Computed values

* cubic RhIrBeSi (space group F-43m, No. 216): PBEsol electrical resistivity at 300 K 11 μΩ-cm
* NaCl-type thorium monophosphide: r²SCAN electrical resistivity at 300 K 14 μΩ-cm; vs experiment: resistivity 34 μΩ cm (rocksalt, 293 K, specimen not of high purity or density)
* ThRu3C (space group Pm-3m): PBEsol electrical resistivity at 300 K 11 μΩ-cm
* tetragonal Ni3Be2Zn (space group P4/mmm, No. 123): r²SCAN electrical resistivity at 300 K 4 μΩ-cm
* tetragonal HfGeTe (space group P4/nmm, No. 129): r²SCAN electrical resistivity at 300 K 27 μΩ-cm
* tetragonal LuCdIn2 (space group P4/mmm, No. 123): r²SCAN electrical resistivity at 300 K 10 μΩ-cm
* B20 PtGa: r²SCAN electrical resistivity at 300 K 28 μΩ-cm
* CsCl-type YRh: r²SCAN electrical resistivity at 300 K 6 μΩ-cm
* Ta2WOs (space group Fm-3m): r²SCAN electrical resistivity at 300 K 9 μΩ-cm
* rhombohedral Ca2Pd3Ge (space group R-3m, No. 166): PBEsol electrical resistivity at 300 K 13 μΩ-cm
* tetragonal HfCu2Si2 (space group I4/mmm, No. 139): r²SCAN electrical resistivity at 300 K 27 μΩ-cm
* tetragonal RhCd2 (space group P4/mmm, No. 123): PBEsol electrical resistivity at 300 K 6 μΩ-cm
* hexagonal SrAuSi (space group P-6m2, No. 187): PBEsol electrical resistivity at 300 K 24 μΩ-cm
* orthorhombic Au4SnSb3 (space group Imm2, No. 44): PBEsol electrical resistivity at 300 K 24 μΩ-cm
* tetragonal Ba2Ru2AuB2 (space group I4/mmm, No. 139): PBEsol electrical resistivity at 300 K 88 μΩ-cm
* tetragonal SrPd2Cd2 (space group I4/mmm, No. 139): r²SCAN electrical resistivity at 300 K 8 μΩ-cm
* orthorhombic V3BeN (space group Cmcm, No. 63): r²SCAN electrical resistivity at 300 K 49 μΩ-cm
* tetragonal YCo2Si2 (space group I4/mmm, No. 139): PBEsol electrical resistivity at 300 K 14 μΩ-cm
* RuSb (space group Pnma): PBEsol electrical resistivity at 300 K 58 μΩ-cm
* rhombohedral CaTaN2 (space group R-3m, No. 166): r²SCAN electrical resistivity at 300 K 63 μΩ-cm
* tetragonal ScMgSn2 (space group P4/mmm, No. 123): r²SCAN electrical resistivity at 300 K 21 μΩ-cm
* LaIr3Ga2 (space group P6/mmm): PBEsol electrical resistivity at 300 K 34 μΩ-cm
* Cu3SbSe4 (space group I-42m): r²SCAN electrical resistivity at 300 K 75 μΩ-cm
* trigonal Ca2LaN2 (space group P-3m1, No. 164): PBEsol electrical resistivity at 300 K 22 μΩ-cm
* tetragonal LaPtGe (space group I41md, No. 109): r²SCAN electrical resistivity at 300 K 120 μΩ-cm
* orthorhombic KBa3Ge4 (space group Pmm2, No. 25): r²SCAN electrical resistivity at 300 K 95 μΩ-cm
* tetragonal BaZn2GeSi (space group I4mm, No. 107): r²SCAN electrical resistivity at 300 K 30 μΩ-cm
* hexagonal ScAuGe (space group P63mc, No. 186): PBEsol electrical resistivity at 300 K 53 μΩ-cm; vs experiment: resistivity 60 μΩ cm (polycrystal, 300 K)
* cubic LiPdZnIn (space group F-43m, No. 216): r²SCAN electrical resistivity at 300 K 7 μΩ-cm
* RbSc3Bi2Te2 (space group R-3m): PBEsol electrical resistivity at 300 K 57 μΩ-cm
* tetragonal HfVSi (space group P4/nmm, No. 129): PBEsol electrical resistivity at 300 K 17 μΩ-cm
* orthorhombic YMgNiAl3 (space group Cmcm, No. 63): r²SCAN electrical resistivity at 300 K 13 μΩ-cm